O6 Pb1 Sr1 Ti2 [No. 107], under uniaxial strain of -1.5% in the [001] direction
functional: HSE03
theoretical smallest valence-to-conduction band gap at the same k-point: 3.213 eV

CsCl-type MgAu
functional: PET-OMat-S (machine-learned potential)
remark: without LO-TO splitting
top zone-centre optical mode: 188 1/cm

ordered Hf0.5Ti0.5S2 [No. 115]
functional: DFT-PBE
unit-cell edge length a: 4.310 Å
unit-cell parameter c: 6.300 Å
calculated density: 5.032 g/cm³
⟨d_NN⟩: 2.483 Å
shortest Hf–X distance (X in the first shell): 2.512 Å
largest Hf–ligand distance in the first coordination shell: 2.512 Å

Ba1 Ce1 Cl3 N1 [No. 46], (001) in-plane biaxial strain of +2.4%
functional: DFT-PBE
energy difference ΔE with respect to the unstrained lattice: 3.129 meV/atom
average in-plane stress (tensile positive): 0.717 GPa

ordered Si0.25Ge0.75O2 [No. 5], uniaxially strained by +3% along [100], zero transverse strain
functional: DFT-PBEsol
remark: doubtful
directionally averaged hole effective mass (harmonic mean): 2.827 mₑ

Ag1 Cl1 Se1 Sr1 [No. 129]
functional: PET-MAD-S 1.6 (machine-learned potential)
formation energy: -1.65 eV atom⁻¹

Hg5Se4Te [I-4m2]
functional: DFT-PBE
remark: doubtful: it includes the strain energy of another functional's geometry
formation energy: -0.18 eV atom⁻¹

ordered Zr0.5Ti0.5Si2 [No. 59], (010) in-plane biaxial strain of +3%
functional: DFT-PBE
V/N: 16.3 A^3/atom

ordered Hf0.25Zr0.75Se2 [No. 215]
functional: DFT-PBEsol
conduction-band effective mass: 0.21 mₑ

chalcopyrite BeSiN2, under uniaxial strain of -0.8% in the [001] direction
functional: mBJ
theoretical smallest valence-to-conduction band gap at the same k-point: 5.021 eV

Ge4 Pr4 Sn2 V7 [No. 12]
functional: DFT-PBE
formation energy: -0.29 eV atom⁻¹

wurtzite ZnSe [No. 186]
functional: PBE+SOC
theoretical E_gap: 1.29 eV
experiment: band gap = 2.87 eV (at 15 K, by transmission spectroscopy, on a single crystal)

Li2 Nb1 O6 Ta1 [No. 83], at a pressure of 3 GPa
functional: DFT-PBE
directionally averaged hole effective mass (harmonic mean): 1.798 mₑ

Al1 Cu2 O4 Sc1 [No. 164]
functional: DFT-PBEsol
remark: doubtful
directionally averaged hole effective mass (harmonic mean): 1.248 mₑ

spinel ZnSc2O4, (001) in-plane biaxial strain of +2%
functional: PET-OMAD-S (machine-learned potential)
energy difference ΔE with respect to the unstrained lattice: 6.495 meV/atom
average in-plane stress (tensile positive): 4.362 GPa

Co2NiAg [Pmm2]
functional: DFT-PBE
density of states N(E) averaged over approximately E_F ± 0.2 eV: 1.122 states/eV per atom
mean magnitude of the group velocity on the Fermi surface: 2.456 10⁵ m/s
spin polarisation of the electronic states near the Fermi level: -69.43 %
largest single-site spin moment (m_max): 1.761 μB